Fe4Pd5Au (P4/mmm)
functional: r2SCAN + spin-orbit coupling
spin magnetisation: 1.17 T

cubic Co2GeHf (Fm-3m)
functional: r2SCAN + spin-orbit coupling
spin magnetisation: 0.43 T

Cs2EuCl4 (I4/mmm)
functional: r2SCAN + spin-orbit coupling
spin magnetisation: 0.31 T

cubic Co4HfMo (F-43m)
functional: r2SCAN + spin-orbit coupling
spin magnetisation: 1.10 T

tetragonal CuMnS2 (P-4m2)
functional: r2SCAN + spin-orbit coupling
spin magnetisation: 0.62 T

cubic B6Co21Mn2 (Fm-3m)
functional: r2SCAN + spin-orbit coupling
spin magnetisation: 1.50 T

hexagonal BGe3Mn5 (P63/mcm)
functional: r2SCAN + spin-orbit coupling
spin magnetisation: 1.37 T

tetragonal Eu2F2Te (I4/mmm)
functional: r2SCAN + spin-orbit coupling
spin magnetisation: 1.47 T

rhombohedral BaF6Tc (R-3)
functional: r2SCAN + spin-orbit coupling
spin magnetisation: 0.30 T

tetragonal AlFe2Ni (P4/mmm)
functional: r2SCAN + spin-orbit coupling
spin magnetisation: 1.31 T
experimental value: AlFe2Ni (inverse Heusler, Hg2CuTi type, F-43m): saturation moment per atom 1.115 μB (SQUID magnetometry)

cubic FeMoSb (F-43m)
functional: r2SCAN + spin-orbit coupling
spin magnetisation: 0.22 T

tetragonal CoRu4Zr5 (P4/mmm)
functional: r2SCAN + spin-orbit coupling
spin magnetisation: 0.09 T

Zr6Co23 (Fm-3m)
functional: r2SCAN + spin-orbit coupling
spin magnetisation: 1.02 T

cubic CoInMnNi (F-43m)
functional: r2SCAN + spin-orbit coupling
spin magnetisation: 1.12 T

cubic Fe4IrTi (F-43m)
functional: r2SCAN + spin-orbit coupling
spin magnetisation: 1.51 T

CuMn4InSe8 (F-43m)
functional: r2SCAN + spin-orbit coupling
spin magnetisation: 0.60 T

cubic CMn3Zn (Pm-3m)
functional: r2SCAN + spin-orbit coupling
spin magnetisation: 1.84 T
experimental value: saturation moment per atom 0.948 μB (perovskite, printed per Mn atom)

GaV4Te4Se4 (F-43m)
functional: r2SCAN + spin-orbit coupling
spin magnetisation: 0.19 T

orthorhombic ClEuO2Sb (Cmcm)
functional: r2SCAN + spin-orbit coupling
spin magnetisation: 0.89 T

L12 Pd3Pt
functional: r2SCAN + spin-orbit coupling
spin magnetisation: 0.33 T

full-Heusler AlCo2Fe
functional: r2SCAN + spin-orbit coupling
spin magnetisation: 1.29 T
experimental value: saturation magnetisation 1.23 T (bulk)

cubic Fe4NbTa (F-43m)
functional: r2SCAN + spin-orbit coupling
spin magnetisation: 1.23 T

tetragonal FeMg4Rh5 (P4/mmm)
functional: r2SCAN + spin-orbit coupling
spin magnetisation: 0.36 T

cubic GaMnNiZn (F-43m)
functional: r2SCAN + spin-orbit coupling
spin magnetisation: 0.93 T